ordered In0.75Al0.25N in Pm
functional: HSE03
calculated Eg (direct): 1.234 eV

LiO3P in R-3c
functional: DFT-LDA
calculated Eg (direct): 4.237 eV

bismuth scandium aluminum oxide (BiScAl2O6) in I-42m, under an applied pressure of 8 GPa
functional: HSE
calculated Eg (direct): 3.834 eV

O2Si in Imma, +1.6% (100) biaxial strain, out-of-plane dimension fixed
functional: HSE06@PBE
calculated Eg (direct): 7.077 eV
experimental value: unstrained O2Si (P42/mnm): optical gap 8.75 eV (single crystal, 290 K, optical absorption threshold)

K4CdP2 in R-3m, +2% uniaxial strain along [0001]
functional: HSE06@PBE
calculated Eg (direct): 1.701 eV

Rb2CaH2Cl2 in P4/mmm
functional: HSE06@PBE
calculated Eg (direct): 4.980 eV

SrGaGeH in P3m1, -2% biaxial strain in the (10-10) plane
functional: HSE06@PBE
calculated Eg (direct): 0.955 eV

MoSeTe, nanosheet
functional: GGA-PBE
calculated Eg (direct): 1.272 eV

Ga6N8SiZn in P-42m
functional: AM05
calculated Eg (direct): 1.830 eV

B1 AlN
functional: DFT-LDA
calculated Eg (direct): 5.859 eV
experimental value: AlN (F-43m): smallest direct gap 5.93 eV (film, spectroscopic ellipsometry)

orthorhombic perovskite BaO3Ti
functional: GW (G0W0@PBEsol)
calculated Eg (direct): 4.556 eV
experimental value: BaO3Ti (tetragonal, P4mm): smallest direct gap 3.05 eV (single crystal, 298 K, from k^2 extrapolation, optical absorption edge)

tungsten sulfide (WS2), nanosheet
functional: HSE06@PBE
calculated Eg (direct): 2.539 eV

ordered Sn0.5Si0.5O2 in Cmmm
functional: DFT-LDA
calculated Eg (direct): 2.487 eV

2H-I2Pb, +3% (0001) biaxial strain, out-of-plane dimension fixed
functional: GW (G0W0@PBE)
calculated Eg (direct): 3.158 eV
experimental value: unstrained I2Pb (P-3m1): band gap 2.4 eV

O8SiTi3 in C2/m, biaxially strained by +1.6% in the (001) plane
functional: HSE
calculated Eg (direct): 2.889 eV

O10SbTa2V in Pm, under an applied pressure of 5 GPa
functional: DFT-LDA
calculated Eg (direct): 1.279 eV

InGaSe3 in R32, on the lattice of InGaS3
functional: GGA-PBE
calculated Eg (direct): 0.459 eV

cesium rubidium lithium chloride (CsRbLi4Cl6) in C2/m, +1% (001) biaxial strain, out-of-plane dimension fixed
functional: GLLB-SC
calculated Eg (direct): 9.167 eV

cadmium mercury telluride (Cd2HgTe3) in I-4m2
functional: LDA+U
remark: doubtful: the gap is so narrow that the bands may be crossed or inverted
calculated Eg (direct): 0.098 eV

YGaAl2N4 in P-42m, on the lattice of InGaAl2N4
functional: HSE
calculated Eg (direct): 4.104 eV

ordered Mg0.625Cd0.375S in P222, +0.5% uniaxial deformation along [100]
functional: HSE06@PBE
calculated Eg (direct): 3.403 eV

BiSbTe3, nanosheet, in-plane strain: -0.75%, biaxial
functional: GLLB-SC
calculated Eg (direct): 1.643 eV

calcium zinc oxide (CaZn3O4) in Amm2
functional: r²SCAN
calculated Eg (direct): 1.649 eV

sodium hafnium chloride (Na2Hf3Cl8) in R3m, biaxially strained by +1.5% in the (11-20) plane
functional: PBE0@PBE
calculated Eg (direct): 1.724 eV

corundum-type In2O3
functional: GGA-PBEsol
calculated Eg (direct): 0.942 eV
experimental value: In2O3 (Ia-3): optical gap 3.7 eV (roughly, the onset of strong absorption, above a weak onset, at an unstated temperature)

ordered Hf0.5Ti0.5O2 in Pc, lattice fixed to that of HfZrO4
functional: GGA-PBEsol
calculated Eg (direct): 2.895 eV

K6MnTe4 in P63mc, spins alternating (0001) planes
functional: HSEsol
calculated Eg (direct): 2.511 eV
largest local magnetic moment (spin contribution): 4.429 μ_B

Cd4SbB3O10 in Cm
functional: HSE06@PBE
calculated Eg (direct): 3.965 eV

lithium bismuth oxide (LiBiO3) in C2/c
functional: mBJ
calculated Eg (direct): 1.905 eV
experimental value: LiBiO3 (Pccn): optical gap 1.7 eV (diffuse reflectance)

Cd4Mg3SeTe6 in Cm, +2% (001) biaxial strain, out-of-plane dimension fixed
functional: LAK
calculated Eg (direct): 1.911 eV

Li2MgO8P2Pb in P-3, +0.8% uniaxial deformation along [11-20]
functional: HSE06@PBE
calculated Eg (direct): 6.426 eV

lithium niobium fluoride (LiNbF6) in R-3
functional: GGA-PBE
calculated Eg (direct): 5.328 eV